Calculated properties

DFT-LDA run on ZnBaSeS (P2/m, monoclinic) finished: hole mass (harmonic mean over directions) = 0.671 m_e
r²SCAN run on Ba₄RbCs₃As₂Sb₂ (I4mm, tetragonal) (remark: doubtful: two programs disagree under PBEsol) finished: hole mass (harmonic mean over directions) = 1.212 m_e
GGA-PBEsol run on Ba3Se2Po (P-3m1) finished: hole mass (harmonic mean over directions) = 0.454 m_e, shear modulus (Hill average) = 20.18 GPa, Young's modulus (Hill average) = 50.99 GPa, elastic constant C11 = 61.08 GPa, elastic constant C12 = 19.57 GPa
r²SCAN run on BaPb4TeS4 (Imm2) finished: hole mass (harmonic mean over directions) = 0.160 m_e
r²SCAN run on Ga₂Y₆Se₉S₃ (P1, triclinic) (remark: doubtful) finished: hole mass (harmonic mean over directions) = 0.557 m_e
GGA-PBEsol run on PbSn₃Li₂Cl₁₀ (P1, triclinic) (remark: doubtful) finished: hole mass (harmonic mean over directions) = 1.124 m_e
HISS run on Al₂In₂BAs₅ (R3m, rhombohedral) (remark: doubtful: the gap is so narrow that the bands may be inverted) finished: hole mass (harmonic mean over directions) = 0.165 m_e
r2SCAN+SOC run on Ga₂BP₃ (Cm, monoclinic) finished: hole mass (harmonic mean over directions) = 0.276 m_e
r²SCAN run on Bi₃AsSe₃O₄ (Amm2, orthorhombic) (remark: doubtful) finished: hole mass (harmonic mean over directions) = 0.478 m_e
N12 run on TlLiKSb (R3m, rhombohedral) (remark: doubtful: the gap is so narrow that the bands may be inverted) finished: hole mass (harmonic mean over directions) = 0.421 m_e
GGA-PBEsol run on SnTiZrPb₃O₉ (Cm, monoclinic) finished: hole mass (harmonic mean over directions) = 0.693 m_e, energy of mixing from Pb3Ti2SnO9 and Pb3Zr2SnO9 in the Cm structure = 1.687 meV/atom
mTASK run on Ag2CdGeTe2S2 (C2) (remark: doubtful) finished: hole mass (harmonic mean over directions) = 0.918 m_e
r²SCAN run on Fr4NaLi3Te4 (I-42m) finished: hole mass (harmonic mean over directions) = 0.845 m_e, energy of mixing from FrNaTe and FrLiTe in the P4/nmm structure = 7.326 meV/atom
vdW-DF-C09 run on Mo₂SeTe₃ (C2/m, monoclinic) finished: hole mass (harmonic mean over directions) = 2.348 m_e
LDA+U run on Cd₂Cu₂Ba₂S₅ (C2/m, monoclinic) finished: hole mass (harmonic mean over directions) = 0.463 m_e
TASK run on Li₅NaTe₂F₂ (I4/mmm, tetragonal) (remark: doubtful) finished: hole mass (harmonic mean over directions) = 0.414 m_e
r²SCAN run on Fe₂SiGe₇As₃P₅ (P1, triclinic) finished: hole mass (harmonic mean over directions) = 2.263 m_e, median energy of the optical transitions = 3.583 eV, energy of mixing from Fe2Si8As3P5 and Fe2Ge8As3P5 in the P1 structure = 6.784 meV/atom
DFT-LDA run on Hf₂S₃Se (Pm, monoclinic), two-dimensional structure, 2 layers thick finished: hole mass (harmonic mean over directions) = 0.211 m_e
GGA-PBEsol run on AlHg₂CuS₄ (I4̄, tetragonal) (remark: doubtful: the gap is so narrow that the bands may be inverted) finished: hole mass (harmonic mean over directions) = 0.150 m_e
r²SCAN run on LiLuNiGe (F-43m) finished: hole mass (harmonic mean over directions) = 0.266 m_e
HSE run on SnRaLi₂Se₄ (I4̄2m, tetragonal) finished: hole mass (harmonic mean over directions) = 0.787 m_e
DFT-LDA run on InRhNbNa (F4̄3m, cubic) (remark: doubtful) finished: hole mass (harmonic mean over directions) = 0.344 m_e
GGA-PBEsol run on AlCrF₆ (R3̄, rhombohedral) (remark: doubtful) finished: hole mass (harmonic mean over directions) = 5.995 m_e
r²SCAN run on Zn₈Se₄TeS₃ (R3m, rhombohedral) finished: hole mass (harmonic mean over directions) = 0.318 m_e, energy of mixing from Zn2SeTe and Zn2SeS in the R3m structure = 14.25 meV/atom
GGA-PBEsol run on GaSeTe (P1, triclinic) finished: hole mass (harmonic mean over directions) = 0.232 m_e
r²SCAN run on Hg₂GeTe₄ (Fmm2, orthorhombic) finished: hole mass (harmonic mean over directions) = 0.173 m_e [measured: Hg2GeTe4 (I-4): hole mass 0.21 m_e (polycrystal, 323 K, density-of-states mass from Seebeck and Hall data)]
r²SCAN run on Ag4Hg2SiGeS8 (Pm) finished: hole mass (harmonic mean over directions) = 0.932 m_e, median energy of the optical transitions = 5.302 eV, energy of mixing from Ag2HgSiS4 and Ag2HgGeS4 in the Pmn21 structure = 0.451 meV/atom
r²SCAN run on Mg3SeS2 (Pm) finished: hole mass (harmonic mean over directions) = 0.797 m_e, energy of mixing from MgSe and MgS in the R3m structure = 7.804 meV/atom
GGA-PBEsol run on AlGa₂P₂Sb (Cm, monoclinic) (remark: doubtful) finished: hole mass (harmonic mean over directions) = 0.183 m_e
rVV10 run on Bi₂Sb₂S₃Se₃ (Pmc2₁, orthorhombic), two-dimensional structure, 2 layers thick finished: hole mass (harmonic mean over directions) = 0.539 m_e
WC run on V₂BiAlO₈ (P1̄, triclinic) (remark: doubtful) finished: hole mass (harmonic mean over directions) = 1.340 m_e
r2SCAN+D3(BJ)-ATM run on PdSe₆I₂ (P1̄, triclinic) finished: hole mass (harmonic mean over directions) = 1.108 m_e